Calculated properties

Task: estimate the HSE06 result for Se1 Zr2 (space group P-3m1, trigonal) (on the lattice of Zr2S).
Answer: theoretical band-gap energy 0.00 eV

Task: estimate the r²SCANh result for Mg1 N2 Sn1 (space group R3m, rhombohedral).
Answer: theoretical band-gap energy 0.63 eV
As measured, Mg1 N2 Sn1 (alloy, Fm-3m) has a band gap of 2.3 eV.

Q: What does HSE12s give for H3 I1 Si1 (space group Pmn21, orthorhombic)?
A: The theoretical band-gap energy is 4.81 eV.

Q: What does HSE06 give for InAlS3 (space group R3c)?
A: The theoretical band-gap energy is 2.58 eV.

Task: estimate the optB86b-vdW result for Cl1 H2 Hg1 N1 (space group Pmma, orthorhombic) (+0.5% uniaxial strain along [010]).
Answer: theoretical band-gap energy 2.53 eV

Task: estimate the HISS result for C1 Hf1 N3 Ta3 (space group Amm2, orthorhombic).
Answer: theoretical band-gap energy 0.00 eV

Task: estimate the r2SCAN result for FrK2I2Br (space group Cm).
Answer: theoretical band-gap energy 4.20 eV

Q: What does HSE06 give for Al4 Ir1 Ni2 Rh1 (space group Pmm2, orthorhombic)?
A: The theoretical band-gap energy is 0.00 eV.